HSE06 predicts that α-cadmium diphosphide (pressurized to 3 GPa) has a calculated Eg^dir of 2.539 eV and an orientationally averaged effective hole mass (harmonic average) of 0.542 m₀. Experimentally, CdP2 (P43212) at ambient pressure has a band gap of 2.02 eV (single crystal, 293 K).

rVV10 predicts that monoclinic C22Cl14 (space group C2/m, #12) has a calculated Eg^dir of 1.672 eV.